Calculated properties

According to MACE-MPA-0 (machine-learned potential), BaSrNb2O6 (space group Fm-3m) (-0.75% biaxial strain in the (001) plane) has an energy relative to the unstrained structure of 1.723 meV atom⁻¹ and a direction-averaged in-plane stress σ_ip (positive for tension) of -2.685 GPa.

According to DFT (PBE), ordered In₀.₄Al₀.₆N (space group R-3m, #166) (+1.2% biaxial strain parallel to (0001)) has a cell length a of 3.094 Å, a unit cell dimension c of 37.85 Å, a theoretical density of 6.043 g/cm3, an average nearest-neighbour interatomic distance of 2.146 Å, a shortest center-to-vertex distance in the N coordination polyhedron of 2.100 Å and a first-shell N bond distance (max.) of 2.311 Å.

At the LDA (VWN) level, Ru₇Co (space group Im-3m, #229) (remark: doubtful) shows a density of states N(E) averaged over approximately E_F ± 0.2 eV of 2.242 states/eV per atom.

According to PBE+U, Gd3Au6Al2 (space group Im-3m) has a cell length a of 9.906 Å.

At the SCAN level, TaRuC₂ (space group P4/mmm, #123) shows a density of states N(E) averaged over approximately E_F ± 0.2 eV of 0.471 states/eV per atom, a Fermi velocity averaged over the Fermi surface of 3.384 10⁵ m/s, a spin polarization ratio near the Fermi energy of -43.80 % and a maximum site-projected spin moment of 0.692 μ_B.

At the SevenNet-l3i5 (machine-learned potential) level, Hf₇NbC₄ (space group R3m, #160) shows an incompressibility of 137 GPa.

According to rev-vdW-DF2, ordered Si₃.₅Ge₁.₅C₂ (space group R3m, #160) (pressurized to 1.5 GPa) has a ΔV/V of -1.556 %.

According to DFT (PBEsol), M'-YTaO4 (space group P2/c) (started as P2/c) has a computed minimum direct band gap of 4.369 eV. In experiments on YTaO4 (C2/c), the band gap is 5.0 eV (transmittance).

According to DFT (PBEsol), a two-dimensional crystal of boron nitride has an average in-plane Young's modulus of the sheet of 276.8 N/m.

At the DFT (PBEsol) level, MnFePdNi5 (space group Immm) (-1.2% biaxial strain in the (010) plane) shows a density of states N(E) averaged over approximately E_F ± 0.2 eV of 0.764 states/eV per atom, a spin polarization ratio near the Fermi energy of -32.81 %, a maximum site-projected spin moment of 3.144 μ_B, an energy relative to the unstrained structure of 4.124 meV atom⁻¹ and a direction-averaged in-plane stress σ_ip (positive for tension) of -4.911 GPa.

According to DFT (PBEsol), Hf₃Nb₃Al₆C₁₀ (space group P-3m1, #164) has a theoretical density of 7.237 g/cm3, an average nearest-neighbour interatomic distance of 2.103 Å, a cell length a of 3.285 Å, a unit cell dimension c of 26.92 Å and an avg. 1NN shell distance (Nb site) of 2.248 Å.

According to SevenNet-0 (machine-learned potential), Pb₆OSe₅ (space group C2/m, #12) has an arithmetic mean of the Voigt and Reuss shear moduli of 13.50 GPa and a Hill Young's modulus E_H of 34.62 GPa.

According to r2SCAN meta-GGA, molybdenum monoarsenide (space group I4₁md, #109) (lattice parameters set to TaAs values) has an average nearest-neighbour interatomic distance of 2.615 Å and a mean distance between the molybdenum site and the 6 closest atoms of 2.618 Å.

According to PET-OMat-S (machine-learned potential), InScZnO₄ (space group R3m, #160) (+0.8% biaxial strain parallel to (11-20)) has an energy relative to the unstrained structure of 1.026 meV atom⁻¹ and a direction-averaged in-plane stress σ_ip (positive for tension) of 1.592 GPa.

At the rVV10 level, protactinium(V) oxybromide (space group C2/m, #12) (shear strain of +1.2% between the [100] and [010] directions) (remark: doubtful) shows a hole effective mass m_h* harmonically averaged over directions of 2.073 m0.

At the TPSS level, Hf₂CrN₃ (space group I4/mmm, #139) shows a density of states N(E) averaged over approximately E_F ± 0.2 eV of 0.353 states/eV per atom, a spin polarization ratio near the Fermi energy of 9.40 % and a maximum site-projected spin moment of 2.599 μ_B.

According to PET-OMat-S (machine-learned potential), In₂AlAs₃ (space group I-4m2, #119) (-2.4% biaxial strain parallel to (110)) has a lowest optical phonon frequency at Γ (imaginary shown as negative) of 48.28 cm-1.

According to DFT-LDA, Sc2AlN3 (space group I-4m2) has an incompressibility of 169 GPa.

At the HSE06@PBE level, GeSi₂N₄ (space group Cc, #9) (under uniaxial strain of -2.4% in the [010] direction) shows a computed energy band gap of 4.85 eV.

According to HSE06@PBE, CuAu-ordered InGaP2 (space group P-4m2) has a computed minimum direct band gap of 1.484 eV. Experimentally, Ga0.5In0.5P (alloy, F-43m) has a band gap of 1.9 eV (298 K, direct, random alloy (disordered Ga/In)).

At the DFT (PBEsol) level, LiInIr₄O₈ (space group F-43m, #216) shows a density of states N(E) averaged over approximately E_F ± 0.4 eV of 0.324 states/eV per atom.

At the PET-MAD-S 1.6 (machine-learned potential) level, Ca2PCl (space group P3m1) shows a single-crystal elastic constant C44 of 2.09 GPa and a Hill-averaged Poisson ratio of 0.388.

According to r2SCAN meta-GGA, ordered Mg₀.₅Cd₁.₅CuO₃ (space group P3m1, #156) has an average volume per atom of 13.6 Å³/atom.

At the SevenNet-0 (machine-learned potential) level, GeCO4 (space group C2) shows an incompressibility of 60 GPa.

At the HSE06 hybrid DFT level, ordered Sc₀.₄In₀.₂Al₀.₄N (space group Imm2, #44) (Imm2 chemical order, 68% hetero-pairs) (remark: doubtful: it includes the strain energy of another functional's geometry) shows an energy measured from that of the Imm2 ordering with an unlike-pair fraction of 37% of 39.67 meV atom⁻¹.

At the PET-OMat-S (machine-learned potential) level, KScSTe (space group R3m, #160) shows an average volume per atom of 27.8 Å³/atom.

According to revPBE, Ti₃W₃SiGe₂ (space group P-62m, #189) has a N(E_F) of 0.879 states/eV per atom.

At the DFT (PBE) level, Zn₃SeTe₂ (space group P-3m1, #164) shows a density of states N(E) averaged over approximately E_F ± 0.2 eV of 0.416 states/eV per atom.

At the PBE+D3(BJ) level, In4Te5O (space group Cm) shows a computed energy band gap of 0.66 eV.

At the r2SCAN meta-GGA level, loellingite iron diarsenide shows a Debye temperature Θ_D from the average sound velocity of 543.4 K. When it is measured, the Debye temperature is 510 K (single crystal, calorimetric, specific heat).

According to AM05, MoSiC₂ (space group P6₃mc, #186) has a density of states N(E) averaged over approximately E_F ± 0.2 eV of 0.347 states/eV per atom.

At the DFT (PBE) level, InBP₂ (space group P-4m2, #115) shows an average volume per atom of 18.0 Å³/atom.